{"formula": "Pt2Te6W", "sg": "#12", "xc": "SevenNet-l3i5 (machine-learned potential)", "shear modulus (VRH average) [GPa]": 9.00, "aggregate Young's modulus Y (VRH) [GPa]": 23.23, "Poisson's ratio (Voigt–Reuss–Hill average)": 0.290, "speed of sound (longitudinal, polycrystalline) [km/s]": 1.828, "aggregate shear-wave velocity VS [km/s]": 0.994, "Debye temperature ΘD from the average sound velocity [K]": 109.9}
{"formula": "C3GeSi4", "sg": "#215", "case": "-1% equibiaxial strain in (110)", "xc": "PBE", "calculated density [g/cc]": 3.597, "⟨dNN⟩ [angstrom]": 1.994, "shortest Ge–neighbor distance in the first coordination shell [angstrom]": 2.213, "maximum first-shell bond length around germanium [angstrom]": 2.218, "ε⊥ (normal to the (110) plane) [%]": 0.504}
{"formula": "Cu2GaS4Y", "sg": "#82", "xc": "PBEsol", "calculated density [g/cc]": 4.197, "⟨dNN⟩ [angstrom]": 2.338, "lattice constant a [angstrom]": 5.391, "length of lattice vector c [angstrom]": 11.27, "mean distance between the yttrium site and the 4 closest atoms [angstrom]": 2.588}
{"formula": "Sc2TaNbRu4Si4", "sg": "Pm", "case": "+1.12% shear strain between [001] and [100]", "xc": "PBEsol", "calculated band gap [eV]": 0.00}
{"formula": "LaPd2Si3", "sg": "#191", "xc": "PBEsol", "lowest zone-centre optic mode frequency (negative when imaginary) [cm^-1]": 41.91}
{"formula": "LiSbTe2", "sg": "#227", "xc": "PET-OMat-S (machine-learned potential)", "formation energy [eV atom⁻¹]": -0.45}
{"formula": "MoTaW6", "sg": "#10", "case": "+1% equibiaxial strain in (001)", "xc": "PBE", "density of electronic states g(E) within roughly 0.2 eV on either side of the Fermi level [states/eV per atom]": 0.426, "E_strain [meV/atom]": 4.684, "average of the two in-plane principal stresses (tension taken as positive) [GPa]": 4.676}
{"formula": "Al2BiNi4Sb", "sg": "#6", "case": "uniaxial strain ε = +1% along [001]", "xc": "LDA", "maximum first-shell bond length around nickel [angstrom]": 3.038, "mean ε_trans [%]": -0.356}
{"formula": "AlGaHfMoO8", "sg": "#8", "case": "-2.4% equibiaxial strain in (010)", "xc": "r²SCAN", "E_strain [meV/atom]": 16.78, "average of the two in-plane principal stresses (tension taken as positive) [GPa]": -9.289}
{"formula": "O6PbSrTi2", "sg": "#225", "case": "+2% strain along [001], no Poisson relaxation", "xc": "r²SCAN", "calculated band gap [eV]": 2.25, "experimental value": "Pb0.5Sr0.5TiO3 (alloy): optical gap = 3.55 eV (film)"}
{"formula": "rhombohedral bismuth selenide", "xc": "r2SCAN+rVV10", "volume per atom [Å³ per atom]": 29.1, "experimental value": "volume = 28.38 Å³/atom (diffraction)"}
{"formula": "In2Mg2O5", "sg": "#194", "xc": "PBE", "bulk modulus [GPa]": 127}